Computed values

Task: estimate the DFT (PBEsol) result for WTi₄C₅ [I4/m, no. 87].
Answer: cell volume per atom 9.9 Å³/atom

Q: What does PET-OMAD-S (machine-learned potential) give for Ga3As2Sb [Cmc21]?
A: The cell volume per atom is 24.5 Å³/atom.

Task: estimate the AM05 result for TaWMo4 [Cmmm].
Answer: cell volume per atom 15.6 Å³/atom

Q: What does TM give for potassium metaniobate (KNbO₃) [R3̄, no. 148]?
A: The cell volume per atom is 15.1 Å³/atom.
In experiments on KNbO3 (P4mm), the volume is 12.98 Å³/atom (diffraction).

Q: What does DFT (PBEsol) give for RbAu₃Si [R3m, no. 160] ((112̄0) in-plane biaxial strain of +1.5%)?
A: The cell volume per atom is 23.0 Å³/atom.

Task: estimate the SevenNet-l3i5 (machine-learned potential) result for HfSc3In4 [I4/mmm].
Answer: cell volume per atom 22.4 Å³/atom

Q: What does optPBE-vdW give for ZrAlSe [P4/nmm, no. 129]?
A: The cell volume per atom is 20.2 Å³/atom.

Task: estimate the DFT (PBEsol) result for Sr₃Ti₂HfO₉ [P3̄m1, no. 164].
Answer: cell volume per atom 12.4 Å³/atom

Q: What does r2SCAN meta-GGA give for Hg4SiGe3 [Pmm2]?
A: The cell volume per atom is 27.0 Å³/atom.

Task: estimate the SCAN+rVV10 result for c-boron nitride.
Answer: cell volume per atom 5.9 Å³/atom
Experimentally, BN (F-43m) has a volume of 5.91 Å³/atom (diffraction).

Q: What does SOGGA give for CuAu [P6/mmm]?
A: The cell volume per atom is 15.9 Å³/atom.
When CuAu (P4/mmm) is measured, the volume is 14.39 Å³/atom (diffraction).

Q: What does HSE06 hybrid DFT give for YNiIn₂ [Cmcm, no. 63]?
A: The cell volume per atom is 20.6 Å³/atom.
When it is measured, the volume is 20.52 Å³/atom (diffraction).

Q: What does MS2 give for Ta₃In [P4/mmm, no. 123]?
A: The cell volume per atom is 18.4 Å³/atom.

Q: What does DFT (PBEsol) give for LuSc4 [I4/mmm]?
A: The cell volume per atom is 24.3 Å³/atom.

Q: What does DFT-LDA give for Zr2Si [I4/mcm]?
A: The cell volume per atom is 18.4 Å³/atom.
In experiments on Zr2Si (I4/mcm), the volume is 19.29 Å³/atom (diffraction).

Task: estimate the HISS+SOC result for YLaNi₄Ga₂ [P6̄m2, no. 187].
Answer: cell volume per atom 17.0 Å³/atom

Task: estimate the PET-MAD-S 1.6 (machine-learned potential) result for cubic Laves phase TiCo₂ ((110) in-plane biaxial strain of +3%).
Answer: cell volume per atom 12.3 Å³/atom
In the lab, unstrained TiCo2 (Fd-3m) shows a volume of 12.55 Å³/atom (diffraction).

Task: estimate the r²SCAN+SOC result for RaSnCl₆ [R3̄, no. 148].
Answer: cell volume per atom 27.4 Å³/atom

Task: estimate the DFT-LDA result for InGa₄N₃As₂ [R3m, no. 160].
Answer: cell volume per atom 16.1 Å³/atom

Q: What does r²SCAN+rVV10 give for BaPd2Ga [R-3m]?
A: The cell volume per atom is 23.2 Å³/atom.

Task: estimate the HSE06 hybrid DFT result for FeSi-type ruthenium monosilicide (-3% [001] uniaxial strain).
Answer: cell volume per atom 12.7 Å³/atom

Q: What does r²SCAN+SOC give for La₂AsTe [R3̄m, no. 166]?
A: The cell volume per atom is 31.9 Å³/atom.

Q: What does DFT (PBEsol) give for MoGeO₂ [C2/m, no. 12] ((010) in-plane biaxial strain of -3%)?
A: The cell volume per atom is 11.2 Å³/atom.

Task: estimate the SOGGA11 result for Sc₂RuAl [Fm3̄m, no. 225].
Answer: cell volume per atom 18.4 Å³/atom

Task: estimate the BLYP+D3 result for silicon monophosphide (SiP) [R3̄m, no. 166] ((0001) in-plane biaxial strain of +1%).
Answer: cell volume per atom 22.3 Å³/atom
Experimentally, unstrained SiP (Cmc21) has a volume of 20.64 Å³/atom (293 K, diffraction).

Task: estimate the HSE06 hybrid DFT result for Na₂Fe₂OSe₂ [I4/mmm, no. 139].
Answer: cell volume per atom 17.9 Å³/atom

Task: estimate the DFT (PBEsol) result for CsScS₂ [R3̄m, no. 166].
Answer: cell volume per atom 25.0 Å³/atom

Q: What does TPSS give for WGe [P4/nmm, no. 129]?
A: The cell volume per atom is 15.2 Å³/atom.

Q: What does HSE06 hybrid DFT give for Pb4GeSn3 [P2]?
A: The cell volume per atom is 36.7 Å³/atom.

Task: estimate the N12 result for BeCd3S4 [I-42m].
Answer: cell volume per atom 21.4 Å³/atom

Task: estimate the r²SCAN+rVV10 result for In7N2P4As [R3m].
Answer: cell volume per atom 22.8 Å³/atom

Task: estimate the HSE06+D3(BJ) result for GaBr₂Cl [P1, no. 1].
Answer: cell volume per atom 25.5 Å³/atom